First-principles data

Task: estimate the r2SCAN meta-GGA result for As4CdSn2Zn [No. 82].
Answer: net magnetization 0.00 Bohr magnetons per atom

Q: What does HSE06 hybrid DFT give for HfO4W [No. 65]?
A: The theoretical band gap is 0.71 eV.

Q: What does an optimally tuned hybrid with spin-orbit coupling give for Ag3LiO2 [No. 72]?
A: The theoretical band gap is 1.81 eV.

Task: estimate the r2SCAN meta-GGA result for O27ScSr26 [No. 225].
Answer: volume 16.9 A^3/atom

Q: What does r2SCAN meta-GGA give for SrAl2O4 [P21/c]?
A: The self-trapped hole level depth is 3.13 eV and the E_ST (hole) is 1.301 eV.

Task: estimate the r²SCAN+rVV10 result for Ag16Cd7Ge8MoSe24Te8 [No. 8].
Answer: volume 27.1 A^3/atom

Q: What does r²SCAN+rVV10 give for Rh3Sn5Y2 [No. 36]?
A: The compression modulus is 115 GPa.

Task: estimate the r2SCAN meta-GGA result for the (001) surface plane of GeRuSr [No. 129].
Answer: work function φ 2.35 eV

Task: estimate the r2SCAN meta-GGA result for the (001) surface plane of Nb3Ta2 [No. 139].
Answer: work function φ 3.62 eV

Q: What does HSE06 hybrid DFT give for In2S5Te [No. 1]?
A: The theoretical minimum direct band gap is 2.72 eV and the bandgap calculated with spin–orbit coupling (SOC) is 2.52 eV.

Task: estimate the r2SCAN meta-GGA result for AgCuS [Pnma].
Answer: shear modulus μ 18 GPa and tensile modulus 48 GPa

Q: What does r2SCAN meta-GGA give for larnite (dicalcium silicate)?
A: The E_ST (hole) is 1.17 eV, the self-trapped hole level depth is 2.79 eV and the energy level above the VBM of a hole self-trapped on O is 2.79 eV.

Task: estimate the r2SCAN meta-GGA result for Ba2CuO4Sc [No. 123].
Answer: shear modulus μ 39 GPa and tensile modulus 103 GPa

Task: estimate the HSE06 hybrid DFT result for lithium magnesium germanate (Li2MgGeO4) [No. 7].
Answer: theoretical minimum direct band gap 5.90 eV and bandgap calculated with spin–orbit coupling (SOC) 5.90 eV
As measured, Li2MgGeO4 (orthorhombic Pmn2_1, Pmn21) has a band gap of 5.47 eV (powder, 300 K, diffuse reflectance spectroscopy).

Task: estimate the r2SCAN meta-GGA result for the (21-1) surface of Zr2Ti3Ge4 [P21/c].
Answer: surface energy 1.98 J m-2

Q: What does r2SCAN meta-GGA give for AgAs3Ge12Si16 [No. 1]?
A: The enthalpy of formation is 0.06 eV/atom.

Q: What does the study of a defect in HSE06 (on r²SCAN+rVV10's structures) give for the point defect Nb_Zr in Cl9CsZr2 [No. 13]?
A: The HSE06 dopant donor ionization energy E_C − E_D is 2.45 eV, the HSE06 defect acceptor level above the VBM is 4.25 eV and the depth of the deepest CTL from the closest band edge (HSE06 hybrid functional) is 2.28 eV.

Q: What does r2SCAN meta-GGA give for CuGe24P6PdSi32 [No. 1]?
A: The enthalpy of formation is 0.02 eV/atom.

Task: estimate the the study of a defect (r²SCAN, against HSE06's band edges) result for the point defect In_Bi in Bi4O4Se3 [No. 38].
Answer: defect formation energy at mid-gap under the most favorable growth conditions 0.53 eV and E_form (lowest-energy defect site, midgap E_F, growth conditions favouring the defect) 0.53 eV

Task: estimate the r2SCAN meta-GGA result for Gd3In5O12 [No. 230].
Answer: theoretical band gap 2.40 eV

Task: estimate the r2SCAN meta-GGA result for CeZrSb [I4/mmm].
Answer: density ρ 7.09 g/cc, formation energy with respect to competing phases 48 meV per atom, cohesive energy 4.96 eV/atom and DOS at E_F 0.83 per eV per atom

Q: What does DFT-LDA give for the (010) surface plane of Hf3NSn [No. 63]?
A: The surface energy is 1.84 J m-2.

Task: estimate the r2SCAN meta-GGA result for an isolated P impurity in N2NbTi [No. 123].
Answer: solution energy of P on the N site 1.24 eV, solution energy of P on the N site at saturation 2.98 eV and volume change per P atom substituting for N 11.0 Å^3

Task: estimate the HSE06 with spin-orbit coupling where it matters, over all directions result for thortveitite-type Ca2As2O7 [C2/m].
Answer: electron band mass 0.52 m₀

Q: What does HSE06 hybrid DFT give for Cd3S4Zn [No. 215]?
A: The theoretical minimum direct band gap is 2.37 eV and the bandgap calculated with spin–orbit coupling (SOC) is 2.35 eV.

Q: What does r²SCAN+rVV10 give for GaSeY2 [No. 194]?
A: The net magnetization is 0.00 Bohr magnetons per atom.

Task: estimate the r2SCAN meta-GGA result for Sr2Pt5Cu5 [Cmmm].
Answer: volume 17.2 A^3/atom

Q: What does r2SCAN meta-GGA give for Pt5SiTl [No. 123]?
A: The particle elongation (Gibbs–Wulff construction) is 1, the flatness of the minimum-surface-energy crystal shape is 1.12, the area fraction of the dominant facet family in the Wulff shape is 32.2 %, the ⟨γ⟩_Wulff is 1.46 J m-2, the energy of formation for a particle 5 nanometres in size is -0.196 eV/atom and the degree of sphericity of the equilibrium crystal habit is 0.96.

Task: estimate the r2SCAN meta-GGA result for HfN2V [No. 194].
Answer: compression modulus 217 GPa

Task: estimate the r2SCAN meta-GGA result for PbSn3 [No. 115].
Answer: volume 37.0 A^3/atom

Task: estimate the HSE06 hybrid DFT result for Ge2IrO48Si21 [No. 5].
Answer: theoretical band gap 2.57 eV

Q: What does r²SCAN+U+rVV10 give for the (112) surface of SrFe2(P2O7)2 [P-1]?
A: The surface energy is 0.96 J m-2.